Computed values

Formula & Space group & Case & Functional & Remark & Computed Eg [eV] & expt. \\
\hline
HfSn2S5Se & Cm & sheet, 1 layer & HSE06@PBE & - & 1.4 & - \\
ZrGe2Si3N8 & Pm & - & SCAN & - & 2.7 & - \\
HgTe & I-4m2 & (100) surface, 5.9 Å film & PBEsol & - & 0.0 & bulk HgTe (F-43m): band gap 0 eV (a semimetal, at an unstated temperature) \\
rhombohedral Sb2Se3 & - & - & PBE+D3 & doubtful: the gap is so narrow that the bands may be crossed or inverted & 0.0 & Sb2Se3 (Pnma): band gap 1.2 eV (300 K) \\
Sn2CSi5 & Cm & - & HSE06 & doubtful: the step to a band edge, which was taken from another method's bands, may not hold here & 0.0 & - \\
reidite (ZrSiO4) & - & - & HSE06@PBE & - & 6.4 & ZrSiO4 (phase not stated): band gap 6.5 eV (approximate) \\
K2PtH4 (100) surface & I4/mmm & thickness t = 5.7 Å & PBE0@PBE & - & 5.1 & - \\
Ba2PrSbO6 & Fm-3m & - & revTPSS & - & 0.0 & - \\
MgCdTiSnO6 & R3 & - & HSE06 & - & 4.2 & - \\
CdZn4S4Se (11-20) surface & R3m & thickness t = 5.9 Å & PBEsol & - & 2.4 & - \\
GaAlAsSb & P3m1 & - & HSE06@PBE & - & 0.7 & - \\
Ga3Al2P4As (11-20) surface & R3m & thickness t = 5.9 Å & PBE & - & 0.5 & - \\
InGa2PAs2 & P3m1 & - & PBE+D3(BJ) & doubtful: the gap is so narrow that the bands may be crossed or inverted & 0.0 & - \\
LiInW2O6 & Fm-3m & - & PBEsol & - & 0.0 & - \\
La3Y & P6_3/mmc & - & PBEsol & - & 0.0 & La0.75Y0.25 (alloy, dhcp, P63/mmc): band gap 0 eV (a metal, no gap) \\
MgGeP2 (110) surface & I-42d & thickness t = 8.2 Å & HSE06@PBE & - & 1.8 & bulk MgGeP2 (sphalerite, F-43m): band gap 2.0 eV \\
MgSn2PbO4 & I4mm & - & GW (G0W0@PBE) & - & 2.2 & - \\
ordered SnS1.5Se0.5 & Cm & - & r2SCAN+D3(BJ) & - & 1.4 & - \\
CdS & P6_3/mmc & - & HSE06@PBE & - & 1.5 & CdS (P63mc): band gap 2.42 eV \\
InSb & P4/nmm & two-dimensional structure, 4-layer & WC & - & 0.0 & bulk InSb (zincblende, F-43m): band gap 0.17 eV (300 K) \\
ordered Ge1.5Si5.5C & Cm & - & PBEsol & - & 0.0 & - \\
LaBiAl2O6 & I-42m & - & WC & - & 2.5 & - \\
C & Fd-3m & - & LDA & - & 4.3 & band gap 5.47 eV (diamond, 300 K) \\
GaAl3PAs3 & Cm & (010) surface, 8.0 Å film & HSE06@PBE & - & 1.9 & - \\